DFT results

boron carbide (B13C2), (10-10) in-plane biaxial strain of -1.5% by r²SCAN → N(E) within ~0.4 eV of EF 0.191 states/eV per atom, E_strain 5.969 meV atom⁻¹, mean in-plane stress (negative in compression) -8.487 GPa
Er [Fm-3m] by GGA-PBEsol → unit-cell parameter a 4.949 angstrom, mass per unit volume 9.163 g/cm³, average nearest-neighbor distance 3.500 angstrom, shortest Er–X distance (X in the first shell) 3.500 angstrom, longest Er–neighbour distance in the first coordination sphere 3.500 angstrom; vs measured: Er (P63/mmc): density 9.04 g/cm³ (298 K, X-ray density)
In2SeS [R3m] by LDA → lowest zone-center optical phonon frequency (negative if imaginary) 43.61 cm-1
MnCoPd3Ni3 [P-4m2] by PW91 → magnetization M 1.1 μ_B/atom
SnSi4Ge5 [I-4], +1% [100] uniaxial strain by GFN1-xTB (tight binding) → directionally averaged hole effective mass (harmonic mean) 0.166 m_0, E_strain 0.590 meV atom⁻¹, uniaxial stress (+ tensile, − compressive) 0.791 GPa
NbMo3N4 (niobium molybdenum nitride) [P-6m2], biaxially strained by +1% in the (0001) plane, cell otherwise fixed by r²SCAN (remark: doubtful: the average over energy may be far from the value at the Fermi level itself, and can even change the other way) → N(E) within ~0.4 eV of EF 0.451 states/eV per atom
Re3VS5Se3 [P3m1] by GGA-PBE → N(E) within ~0.4 eV of EF 0.743 states/eV per atom, largest single-site spin moment (m_max) 0.000 μ_B
BaMnO3 [P63mc], spins alternating (0001) planes by GGA-PBEsol → largest single-site spin moment (m_max) 2.378 μ_B, energy relative to the FM-initialized state -284.4 meV per Mn atom; vs measured: BaMnO3 (hexagonal, P63/mmc): ordered moment 3 μB (for Mn, 1.8 K)
intermetallic FeCoNi2 [R3m], at 6 GPa by rSCAN → N(E) within ~0.2 eV of EF 0.905 states/eV per atom, electron spin polarization in an energy window around EF -70.58 %, largest single-site spin moment (m_max) 3.018 μ_B
Cu2O [Pn-3m] by r²SCAN (remark: without LO-TO splitting) → top zone-centre optical mode 646 cm-1; vs measured: highest zone-centre phonon 79 meV (Γ4- (Γ15-) mode)
HfPtSe4 (hafnium platinum selenide) [C2/m], (100) in-plane biaxial strain of +2% by HSEsol → calculated band-gap energy 0.5 eV
TiCu [P-6m2], at 1.5 GPa by r²SCAN → cell volume per atom 14 Å³/atom; vs measured: TiCu (P4/mmm) at ambient pressure: volume 14.08 Å³/atom (diffraction)
Sc2CuZnSi4 (scandium copper zinc silicide) [P-4m2] by GGA-PBEsol → cell volume per atom 15 Å³/atom
HfZr5N6 (hafnium zirconium nitride) [P-6m2] by optB88-vdW → N(E) within ~0.4 eV of EF 0.276 states/eV per atom
TiPt4Te6Se4 [P3m1], (0001) in-plane biaxial strain of -1.2% by rev-vdW-DF2 → unit-cell parameter a 3.862 angstrom, lattice constant c 27.34 angstrom, mass per unit volume 8.978 g/cm³, average nearest-neighbor distance 2.645 angstrom, shortest Te–X distance (X in the first shell) 2.649 angstrom, longest Te–neighbour distance in the first coordination sphere 2.786 angstrom
intermetallic Fe2CoPd5 [P4/mmm], (100) in-plane biaxial strain of -0.75% by GGA-PBEsol → calculated band-gap energy 0.0 eV
intermetallic HfCo2 [Fd-3m] by GGA-PBEsol (remark: doubtful) → magnetization M 0.1 μ_B/atom
Sr2ZrRuO6 (strontium zirconium ruthenium oxide) [C2/m] by GGA-PBEsol → ⟨d⟩ from the Zr site to its 6 NNs 2.065 angstrom
inverse spinel MgGa2O4 [Imma], -0.8% uniaxial strain along [010] by MACE-MPA-0 (machine-learned potential) → E_strain 0.504 meV atom⁻¹, uniaxial stress (+ tensile, − compressive) -1.930 GPa
PtCo2NiB4 [Pm] by LDA (remark: doubtful: it includes the strain energy of another functional's geometry) → ΔHf -0.3 eV atom⁻¹
Ta2Al3C4 [P63/mmc] by PET-OMAD-S (machine-learned potential) → cell volume per atom 11 Å³/atom
MoP (molybdenum phosphide) [P-6m2], at 2.5 GPa by LDA → cell volume per atom 14 Å³/atom; vs measured: MoP (P-6m2) at ambient pressure: volume 14.35 Å³/atom (diffraction)
Sn2Si3C4Ge [Cm], (001) in-plane biaxial strain of +1% by r²SCAN → E_strain 2.989 meV atom⁻¹, mean in-plane stress (negative in compression) 3.195 GPa
intermetallic Mg3Al4 [C2/m], (001) in-plane biaxial strain of +1% by EAM (force field) (remark: doubtful: it relaxed to a cell whose proportions differ from the given one's by over 8%) → E_strain 0.916 meV atom⁻¹, mean in-plane stress (negative in compression) 0.760 GPa